Computed values

1. InZnPd2Pt4Mg8 in No. 10: DFT (PBEsol) mean atomic volume 16.2 Å^3/atom
2. W in Cccm: r2SCAN+SOC mean atomic volume 16.3 Å^3/atom; vs experiment: W (Im-3m): volume = 15.85 Å³/atom (298 K, diffraction)
3. ordered Mg0.25Hg0.75Se in No. 12: r2SCAN meta-GGA mean atomic volume 24.6 Å^3/atom
4. ZrSn2S4Te2 in No. 164: rev-vdW-DF2 mean atomic volume 25.8 Å^3/atom
5. NiMn2Cr in No. 225: DFT-LDA (remark: doubtful) mean atomic volume 10.7 Å^3/atom
6. Mg4Ta2Pd3Ir3 in P4/mmm: HSE12s mean atomic volume 15.4 Å^3/atom
7. Al3CoHf2 in No. 65: r2SCAN meta-GGA mean atomic volume 16.3 Å^3/atom
8. C4H9PO4Se in No. 7, under an applied pressure of 4 GPa: r2SCAN+D3(BJ) mean atomic volume 8.8 Å^3/atom
9. HfNbGaC in Pm: r2SCAN meta-GGA mean atomic volume 15.2 Å^3/atom
10. Al3Cu3Ag2Ni2 in No. 8, under an applied pressure of 6 GPa: r2SCAN meta-GGA mean atomic volume 13.3 Å^3/atom
11. Ga2Mn2Sm in No. 139: DFT (PBEsol) (remark: not the ground state) mean atomic volume 17.6 Å^3/atom
12. Al3RhMg2 in No. 166, under an applied pressure of 10 GPa: r2SCAN+SOC mean atomic volume 15.3 Å^3/atom